Simulation summary

PBEsol predicts that cubic sodium selenoantimonate in I-43m, #217 (-1% (001) biaxial strain) (remark: without LO-TO splitting) has a highest zone-center phonon of 247 cm⁻¹. MACE-MPA-0 (machine-learned potential) predicts that Ta6WSi7 in C2/m, #12 (remark: without LO-TO splitting) has a highest zone-center phonon of 464 cm⁻¹. r²SCAN predicts that ordered HfSn0.5Ge0.5O4 in Immm, #71 (at 10 GPa) (remark: without LO-TO splitting) has a highest zone-center phonon of 854 cm⁻¹. PET-MAD-S 1.6 (machine-learned potential) gives CsRbH2 in R-3m (remark: without LO-TO splitting) a highest zone-center phonon of 717 cm⁻¹. PBEsol gives sinoite (disilicon dinitride oxide) (+3% (001) biaxial strain) (remark: without LO-TO splitting) a highest zone-center phonon of 994 cm⁻¹. PBEsol gives Cd4HgS5 in I-4 (remark: without LO-TO splitting) a highest zone-center phonon of 289 cm⁻¹. optB86b-vdW predicts that AlB2-type NbB2 in P6/mmm (remark: without LO-TO splitting) has a highest zone-center phonon of 791 cm⁻¹. PBEsol gives rutile titanium dioxide in P42/mnm, #136 (+0.5% (001) biaxial strain) (remark: without LO-TO splitting) a highest zone-center phonon of 787 cm⁻¹. Experiment gives unstrained TiO2 (rutile, P42/mnm) a highest zone-centre phonon of 826 cm⁻¹ (B2g, highest Raman-active mode). MACE-MPA-0 (machine-learned potential) gives TaCoTi in P3m1, #156 (remark: without LO-TO splitting) a highest zone-center phonon of 186 cm⁻¹. SevenNet-0 (machine-learned potential) predicts that Na2CuGe2O6 in P21/c, #14 (remark: without LO-TO splitting) has a highest zone-center phonon of 762 cm⁻¹. PBE predicts that MgIn2SbP in P63mc (remark: without LO-TO splitting) has a highest zone-center phonon of 220 cm⁻¹. PET-MAD-S 1.6 (machine-learned potential) gives YSc2AlN4 in C2/m, #12 (remark: without LO-TO splitting) a highest zone-center phonon of 675 cm⁻¹. rigid-ion Morse (force field) gives rutile tin dioxide (remark: without LO-TO splitting) a highest zone-center phonon of 857 cm⁻¹. In the lab, it shows a highest zone-centre phonon of 773 cm⁻¹ (rutile (cassiterite), Raman). PET-MAD-S 1.6 (machine-learned potential) predicts that ordered W0.75Mo0.25Ge0.25Si1.75 in Cm, #8 (remark: without LO-TO splitting) has a highest zone-center phonon of 437 cm⁻¹. SevenNet-l3i5 (machine-learned potential) predicts that Ir3Si in Pm-3m, #221 (remark: without LO-TO splitting) has a highest zone-center phonon of 172 cm⁻¹. PET-OMat-S (machine-learned potential) predicts that 4H diamond (carbon) in P63/mmc, #194 (remark: without LO-TO splitting) has a highest zone-center phonon of 1300 cm⁻¹. Experiment gives C (diamond, Fd-3m) a highest zone-centre phonon of 1332 cm⁻¹ (single crystal, Raman).